K2 Pd2 Sb1 in R-3m was studied in r2SCAN+rVV10, where its mean atomic volume equals 36.8 Å³ per atom.
Within r2SCAN, Mn4Fe3Al in Pmmm is found to have a mean atomic volume of 12.9 Å³ per atom.
O6 Rb2 Te1 Ti1 in R3 was studied in r2SCAN, where its mean atomic volume equals 15.9 Å³ per atom.
Fe1 Mn3 in Immm was studied in r2SCAN, where its mean atomic volume equals 12.6 Å³ per atom.
Within r2SCAN+rVV10, AgScTe2 in P-421m is found to have a mean atomic volume of 26.5 Å³ per atom.
LiScSiO4 in Pnma was studied in r2SCAN+rVV10, where its mean atomic volume equals 10.6 Å³ per atom. Experiment gives it a volume of 10.70 Å³/atom (diffraction).
Cu1 La3 Pt2 in Cmcm was studied in r2SCAN+rVV10, where its mean atomic volume equals 24.9 Å³ per atom.
N64 Sc1 Ta63 in Fm-3m was studied in r2SCAN, where its mean atomic volume equals 10.7 Å³ per atom.
Within HSE06, Sr3Fe3TaSi2O14 in P321 is found to have a mean atomic volume of 13.5 Å³ per atom.
Within r2SCAN, Ni4 Pd1 Zr1 in F-43m is found to have a mean atomic volume of 12.7 Å³ per atom.
Si3 Y2 in Imm2 was studied in r2SCAN, where its mean atomic volume equals 21.5 Å³ per atom.
Bi7 O18 Ta3 in P1 was studied in r2SCAN, where its mean atomic volume equals 14.7 Å³ per atom. When it is measured, the volume is 14.47 Å³/atom (293 K, diffraction).
Er2 O4 Sr1 in Pnma was studied in r2SCAN, where its mean atomic volume equals 14.2 Å³ per atom.
Cu2S (copper(I) sulfide) in P43212 was studied in r2SCAN, where its mean atomic volume equals 14.5 Å³ per atom. Measurements on it find a volume of 15.02 Å³/atom (diffraction).
Within HSE06, Ag2 Se4 Si1 Sr1 in I-42m is found to have a mean atomic volume of 25.3 Å³ per atom.
Within r2SCAN, Al2 Cu3 Pt3 in Pmmm is found to have a mean atomic volume of 13.4 Å³ per atom.
Within r2SCAN+U, Ca1 Co3 Mg4 O32 P8 Sr4 in P1 is found to have a mean atomic volume of 12.0 Å³ per atom.
Within HSEsol, Ba15 Cr1 Sn8 Te24 in P1 is found to have a mean atomic volume of 39.4 Å³ per atom.
Mg1 Pd2 Si1 in Cmcm was studied in r2SCAN, where its mean atomic volume equals 15.3 Å³ per atom.
Cu4 Te3 Tl1 in Pmmm (non-spin-polarized) was studied in r2SCAN, where its mean atomic volume equals 28.0 Å³ per atom.
Within r2SCAN, Bi1 Pd7 Sb16 Sm8 in I-4m2 is found to have a mean atomic volume of 24.6 Å³ per atom.
La5 Se4 Sn1 in I4/m was studied in r2SCAN+rVV10, where its mean atomic volume equals 29.6 Å³ per atom.
Cr3 N1 Rh1 in Pm-3m (non-spin-polarized) was studied in r2SCAN, where its mean atomic volume equals 10.8 Å³ per atom.
Within B3LYP, Pb7ZnTi8O24 in Pm is found to have a mean atomic volume of 14.2 Å³ per atom.
Within r2SCAN, TiNi2Cu in Pmmn is found to have a mean atomic volume of 11.9 Å³ per atom.
Within r2SCAN, Bi16 O48 Sc15 Ta1 in R3 is found to have a mean atomic volume of 13.7 Å³ per atom.
Within r2SCAN, Hf4 N6 Ti1 in Cmcm is found to have a mean atomic volume of 11.7 Å³ per atom.
Within r2SCAN, Cd2 Ru1 Tm2 in I4/mmm is found to have a mean atomic volume of 21.6 Å³ per atom.
Within r2SCAN+rVV10, Ba5 Li2 Sr4 in Pbam is found to have a mean atomic volume of 54.8 Å³ per atom.
Within r2SCAN+rVV10, Ga1 Mg2 N4 P1 in Pc is found to have a mean atomic volume of 10.9 Å³ per atom.
Within r2SCAN, Ba1 Cu1 F1 Te1 in P4/nmm is found to have a mean atomic volume of 23.0 Å³ per atom.
Within r2SCAN, Ge1 Ti1 Zr1 in I4/mmm is found to have a mean atomic volume of 18.3 Å³ per atom.